First-principles data

We ran MACE-MPA-0 (machine-learned potential) on Sc2CuGa2 (space group Amm2) (remark: without LO-TO splitting) and found that its highest phonon wavenumber at q = 0 (without LO–TO splitting) is 237 cm-1.
When Co₃Ni intermetallic (space group I4/mmm, #139) is calculated with TM, the D(E) averaged from about 0.2 eV below to about 0.2 eV above EF is 0.889 states/eV per atom, the spin polarization near EF is -71.39 % and the maximum site-projected spin moment is 1.738 μB.
When HfVW2O10 (space group Cm) is calculated with MACE-MPA-0 (machine-learned potential), the cell volume per atom is 14.1 Å^3/atom.
We ran DFT (PBEsol) on PtBiSn6 (space group R-3) and found that its D(E) averaged from about 0.2 eV below to about 0.2 eV above EF is 0.475 states/eV per atom.
When gallium nitride (GaN) (space group Fmm2, #42) is calculated with r2SCAN+rVV10 (remark: doubtful: it relaxed to a cell whose proportions differ from the given one's by over 8%), the cell volume per atom is 13.0 Å^3/atom. In the lab, GaN (P63mc) shows a volume of 11.52 Å³/atom (diffraction).
When titanium manganese selenide (Ti₄MnSe₈) (space group C2/m, #12) is calculated with SOGGA, the net magnetic moment μ is 0.26 μB/atom.
We ran MACE-MPA-0 (machine-learned potential) on rubidium copper chromium telluride (RbCuCrTe₂) (space group I4̄m2, #119) and found that its min. optical phonon freq. at Γ (imag. as negative) is 51.42 cm-1.
When Cs₂F₆NaSb (space group Fm3̄m, #225) is calculated with hybrid DFT (HSE06), the photon energy at which the absorption coefficient reaches 10 μm⁻¹ is 5.617 eV, the optical reflectivity at a wavelength of 589 nm is 5.064 %, the n at 589 nm is 1.581, the extinction coefficient at 589 nm is 0.000, the n at 193 nm is 0.559 and the extinction coefficient at 193 nm is 1.443.
We ran DFT (r2SCAN) on MnCo₂Al₂Ga₂ intermetallic (space group F222, #22) (remark: doubtful) and found that its net magnetic moment μ is 0.35 μB/atom.
When Ag₂Au₃CuIn₄Sn₂ (space group Amm2, #38) is calculated with PET-MAD-S 1.6 (machine-learned potential), the polycrystalline shear wave velocity is 1.290 km/s and the θD^el is 154.5 K.
We ran DFT (LDA) on lead beryllium zinc telluride (PbBeZn₂Te₄) (space group P3m1, #156) and found that its theoretical band gap is 0.21 eV.
When zirconium titanium vanadium carbide (ZrTi₂VC₄) (space group C2/m, #12) ((001) in-plane biaxial strain of -3.6%, no out-of-plane cell relaxation) is calculated with DFT (r2SCAN), the strain energy is 61.33 meV per atom and the mean in-plane stress (negative in compression) is -27.84 GPa.
We ran PET-OMat-S (machine-learned potential) on TiPdNiAl intermetallic (space group P6̄m2, #187) and found that its cell volume per atom is 14.7 Å^3/atom.
When RuPd2Si4 (space group R-3m) (on the lattice of RuNi2Si4) is calculated with SG4, the D(E) averaged from about 0.2 eV below to about 0.2 eV above EF is 0.338 states/eV per atom.
When strontium cobalt rhodium phosphide (SrCoRh₄P₂) (space group Immm, #71) is calculated with DFT (PBEsol), the cell volume per atom is 14.8 Å^3/atom.
When LiMgLa2Ru2Si4 (space group C222) (+1.5% biaxial strain in the (001) plane) is calculated with DFT (LDA), the theoretical band gap is 0.00 eV.
When ordered Rb₀.₅K₀.₅Br₀.₅I₀.₅ (space group P4/mmm, #123) ((110) in-plane biaxial strain of +1.6%, no out-of-plane cell relaxation) is calculated with DFT (PBEsol) (remark: without LO-TO splitting), the highest phonon wavenumber at q = 0 (without LO–TO splitting) is 114 cm-1.
When SrNi3B (space group Imma) is calculated with GAM, the D(E) averaged from about 0.2 eV below to about 0.2 eV above EF is 0.445 states/eV per atom.
When calcite-type FeBO3 (space group R-3c) (-2% uniaxial strain along [0001]) is calculated with DFT (r2SCAN), the a-axis lattice constant is 4.644 angstrom, the lattice parameter c is 14.16 angstrom, the calculated density is 4.320 g/cm^3, the mean nearest-neighbour distance is 1.507 angstrom, the minimum first-shell distance around Fe is 2.019 angstrom and the maximum distance from Fe to its first-shell neighbors is 2.019 angstrom. Experiment gives unstrained FeBO3 (R-3c) a = 4.626, c = 14.493 Å (diffraction). Experiment gives unstrained FeBO3 (trigonal, R-3c) a density of 4.28 g/cm³ (298 K, X-ray density).
We ran Hartree-Fock on O₂S (space group P4₂/mbc, #135) and found that its theoretical band gap is 14.26 eV.
When strontium calcium niobium oxide (Sr₂CaNbO₆) (space group C2/m, #12) is calculated with rev-vdW-DF2, the D(E) averaged from about 0.2 eV below to about 0.2 eV above EF is 1.135 states/eV per atom.
When Sb₂Te₃ (space group P3̄m1, #164) (+1% [11̄00] uniaxial strain) is calculated with HSE06+D3, the theoretical band gap is 0.58 eV. Measurements on unstrained Sb2Te3 (rhombohedral, R-3m) find a band gap of 0.3 eV.
We ran OFR2 on B2 NiMn (space group Pm-3m) and found that its D(E) averaged from about 0.2 eV below to about 0.2 eV above EF is 0.725 states/eV per atom, its ⟨vF⟩ is 3.302 10⁵ m/s, its spin polarization near EF is -57.92 % and its maximum site-projected spin moment is 3.609 μB.
We ran DFT (r2SCAN) on TaWCN (space group P3m1) and found that its heat of formation is -0.39 eV per atom.
We ran r2SCAN+D4 on C₂HCl₅ (space group Pnma, #62) (pressurized to 1.5 GPa) and found that its cell volume per atom is 19.1 Å^3/atom.
When MnPd intermetallic (space group P4/mmm, #123) (pressurized to 6 GPa) is calculated with hybrid DFT (HSE06) (remark: not the ground state), the net magnetic moment μ is 2.37 μB/atom.
We ran DFT (PBEsol) on MnFe₃Co₃Pt intermetallic (space group Pmm2, #25) ((010) in-plane biaxial strain of +2.4%, no out-of-plane cell relaxation) and found that its D(E) averaged from about 0.2 eV below to about 0.2 eV above EF is 0.880 states/eV per atom, its spin polarization near EF is -18.28 %, its maximum site-projected spin moment is 2.814 μB, its strain energy is 18.80 meV per atom and its mean in-plane stress (negative in compression) is 10.23 GPa.
We ran hybrid DFT (HSE06) on Li3AgSc4Se8 (space group P-3m1) and found that its theoretical band gap is 1.55 eV.
We ran DFT (r2SCAN) on L12 Fe₃Pt (space group Pm3̄m, #221) (parallel (FM) spin order) and found that its cell volume per atom is 13.1 Å^3/atom. In experiments on Fe3Pt (Pm-3m), the volume is 14.49 Å³/atom (diffraction).
We ran vdW-DF-C09 on ordered Ba₀.₅Ca₀.₅Te (space group P4/mmm, #123) (in the BaSrTe₂ lattice) and found that its elastic tensor component C33 is 80.94 GPa, its elastic tensor component C44 is 17.02 GPa, its νH is 0.232, its longitudinal acoustic velocity (polycrystalline average) is 3.706 km/s, its polycrystalline shear wave velocity is 2.189 km/s and its θD^el is 212.6 K.
When Cd₂S₂TeZn (space group P3m1, #156) is calculated with Stillinger-Weber (force field), the elastic tensor component C44 is 29.49 GPa, the νH is 0.293, the longitudinal acoustic velocity (polycrystalline average) is 4.645 km/s, the polycrystalline shear wave velocity is 2.514 km/s and the θD^el is 282.9 K.
When CFe₂Ge₂YZr (space group Cm, #8) is calculated with DFT (r2SCAN), the D(E) averaged from about 0.2 eV below to about 0.2 eV above EF is 0.471 states/eV per atom.